DFT results

At the DFT-HSE06 level, Pb$_{4}$Cd$_{2}$Se$_{5}$Te (space group No. 164) shows a calculated energy band gap of 0.8 eV. According to HISS, Tl2NiCl5 (space group I4mm) has a calculated energy band gap of 1.9 eV. At the DFT-PBEsol level, NaAu$_{3}$HfTe$_{4}$ (space group No. 215) (+2.4% isotropic strain within the (001) plane) shows a calculated energy band gap of 0.4 eV. According to M08-SO, InGaS$_{3}$ (space group No. 169) (P = 4.5 GPa) has a calculated energy band gap of 5.3 eV. Experiment gives InGaS3 (P61) at ambient pressure a band gap of 2.73 eV (imaging spectroscopic ellipsometry).